Experiment gives Mg2Ge (Fm-3m) a formation enthalpy of -103 kJ/mol (least negative of the published measurements). According to GGA-PBEsol, antifluorite dimagnesium germanide has a formation enthalpy of -0.28 eV atom⁻¹. In the lab, SnSe (Pnma) shows a formation enthalpy of -86.4 kJ/mol. According to SevenNet-l3i5 (machine-learned potential), rock-salt SnSe (Fm-3m) has a formation enthalpy of -0.43 eV atom⁻¹. At the GGA-PBEsol level, TiHf2ZrN4 (Cm) shows a formation enthalpy of -1.95 eV atom⁻¹. At the vdW-DF-cx level, ordered TiSe0.5S0.5 (P-6m2) (remark: doubtful: it includes the strain energy of another functional's geometry) shows a formation enthalpy of -1.43 eV atom⁻¹. According to PET-MAD-S 1.6 (machine-learned potential), Ca12N4As3P (Pm) has a formation enthalpy of -1.29 eV atom⁻¹. According to WC, NiPtSi2 (Pmn21) has a formation enthalpy of -0.60 eV atom⁻¹. At the PET-MAD-S 1.6 (machine-learned potential) level, tin monophosphide (I4mm) shows a formation enthalpy of -0.02 eV atom⁻¹. At the PET-OMat-S (machine-learned potential) level, Sc2Ge4InGaTe10 (P3m1) (remark: doubtful: it includes the strain energy of another functional's geometry) shows a formation enthalpy of -0.42 eV atom⁻¹. According to rSCAN, K3NaAg8S6 (Cm) (remark: doubtful: it includes the strain energy of another functional's geometry) has a formation enthalpy of -0.57 eV atom⁻¹. According to LDA, ordered Sn0.5Ge0.5Se2 (P2/m) (remark: doubtful: it includes the strain energy of another functional's geometry) has a formation enthalpy of -0.23 eV atom⁻¹. At the GGA-PBE level, Al6AsP2Sb3 (P31m) shows a formation enthalpy of -0.31 eV atom⁻¹. At the r²SCAN level, dibarium nitride (R-3m) (remark: doubtful) shows a formation enthalpy of -0.62 eV atom⁻¹.